Simulation summary

hexagonal Zn₃Tl₂N₂Te (P6/mmm) was studied in DFT (LDA), where its D_calc equals 6.579 g cm⁻³, its mean distance to the closest neighbouring atom equals 2.286 Å, its a-axis length equals 6.133 Å, its unit-cell edge length c equals 5.893 Å and its ⟨d⟩ from the Tl site to its 14 NNs equals 3.412 Å.
Within DFT (r2SCAN), trigonal Cd₂SrAs₂ (P-3m1) is found to have a D_calc of 5.913 g cm⁻³, a mean distance to the closest neighbouring atom of 2.823 Å, an a-axis length of 4.483 Å, a unit-cell edge length c of 7.460 Å and a ⟨d⟩ from the Cd site to its 4 NNs of 2.759 Å. Measurements on it find a = 4.46, c = 7.42 Å.